Computed values

r2SCAN run on rhombohedral lithium hafnium oxide (Li₇HfO₆) (space group R3) (remark: doubtful: it includes the strain energy of another functional's geometry) finished: formation energy = -2.33 eV per atom
PBEsol run on trigonal Al₂B₂N₃As (space group P3m1) finished: formation energy = -0.72 eV per atom
LDA run on monoclinic platinum cobalt nickel silicide (PtCo₂NiSi₈) (space group C2/m) (remark: doubtful: it includes the strain energy of another functional's geometry) finished: formation energy = -0.56 eV per atom
LDA run on orthorhombic vanadium niobium oxide (VNbO₄) (space group Cmmm) (remark: doubtful: it includes the strain energy of another functional's geometry) finished: formation energy = -2.90 eV per atom
AM05 run on MnSn3Te4 (space group Pm-3m) (remark: doubtful: it includes the strain energy of another functional's geometry) finished: formation energy = -0.13 eV per atom
MACE-MPA-0 (machine-learned potential) run on orthorhombic Pd-In compound PdIn₄ (space group Ccce) finished: formation energy = -0.21 eV per atom
vdW-DF-C09 run on trigonal zirconium platinum selenide (Zr₂Pt₃Se₁₀) (space group P3̄m1) (remark: doubtful: it includes the strain energy of another functional's geometry) finished: formation energy = -0.74 eV per atom
LAK run on α2-trititanium aluminide (remark: doubtful: it includes the strain energy of another functional's geometry) finished: formation energy = -0.29 eV per atom [experiment: formation enthalpy = -100 kJ/mol]
PET-OMat-S (machine-learned potential) run on hexagonal lanthanum palladium germanide (LaPd₂Ge₃) (space group P6/mmm) finished: formation energy = -0.60 eV per atom
PBEsol run on tetragonal Ga₂SbPAs₂ (space group I4̄m2) finished: formation energy = 0.01 eV per atom
AM05 run on rhombohedral yttrium scandium indium nitride (YSc₄In₂N₇) (space group R3m) (remark: doubtful: it includes the strain energy of another functional's geometry) finished: formation energy = -1.48 eV per atom
LDA run on rhombohedral ReSeTe (space group R3m) finished: formation energy = 0.05 eV per atom
r2SCAN run on tetragonal ordered Au₂Sb₀.₇₅As₀.₂₅ (space group P4mm) (remark: doubtful: it includes the strain energy of another functional's geometry) finished: formation energy = 0.11 eV per atom
MACE-MPA-0 (machine-learned potential) run on orthorhombic AgInTeSe (space group I2₁2₁2₁) finished: formation energy = -0.37 eV per atom
PBEsol run on BaLu2Zr (space group P-6m2) finished: formation energy = 0.22 eV per atom
PBE run on trigonal magnesium zinc oxide (Mg₂ZnO₃) (space group P3m1), P3m1 order with 33% unlike pairs (remark: doubtful: it includes the strain energy of another functional's geometry) finished: formation energy = -2.09 eV per atom
PBE run on CoNi2Pd (space group Cmmm) finished: formation energy = 0.07 eV per atom
PBEsol run on rhombohedral NaClF₂ (space group R3̄m) finished: formation energy = -1.53 eV per atom
PBEsol run on tetragonal potassium tantalum bismuth oxide (K₂TaBiO₆) (space group P4/mmm) finished: formation energy = -1.95 eV per atom
PBE run on hexagonal Ag-Hg compound Ag₂Hg (space group P6/mmm) finished: formation energy = 0.09 eV per atom
r2SCAN run on Ba2ZrPbO6 (space group P4/mmm) finished: formation energy = -2.75 eV per atom
PET-MAD-S 1.6 (machine-learned potential) run on hexagonal potassium sodium arsenide (K₂NaAs) (space group P6₃/mmc) finished: formation energy = -0.53 eV per atom
PBEsol run on Ga2In2PSb3 (space group R3m) finished: formation energy = -0.05 eV per atom
r2SCAN run on HfTiO4 (space group P-4m2) finished: formation energy = -3.50 eV per atom [experiment: HfTiO4 (orthorhombic alpha-PbO2 type, disordered, Pbcn): formation enthalpy = -2034 kJ/mol (powder, 298 K, oxide-melt solution calorimetry with tabulated oxide enthalpies)]
PBEsol run on monoclinic strontium barium magnesium antimonide (SrBaMg₄Sb₄) (space group P2/m) finished: formation energy = -0.77 eV per atom
PBEsol run on monoclinic ordered Sc₀.₇₅Ga₀.₂₅N (space group C2/m) finished: formation energy = -1.55 eV per atom
PBE+D3(BJ) run on orthorhombic Al₃B₃N₄As₂ (space group Amm2) finished: formation energy = -0.35 eV per atom
r2SCAN run on orthorhombic tantalum vanadium silicide (TaVSi₄) (space group C222) finished: formation energy = -0.44 eV per atom
PBE run on trigonal Fe-Pt-Co compound FePtCo (space group P3m1) finished: formation energy = -0.01 eV per atom
PBEsol run on orthorhombic barium hafnium titanium oxide (Ba₃HfTi₂O₉) (space group Amm2) finished: formation energy = -3.34 eV per atom
PBEsol run on rhombohedral Cr₃PO₇ (space group R3m) finished: formation energy = -1.91 eV per atom
TPSS run on tetragonal Sn₂CSi (space group P4̄m2) finished: formation energy = 0.62 eV per atom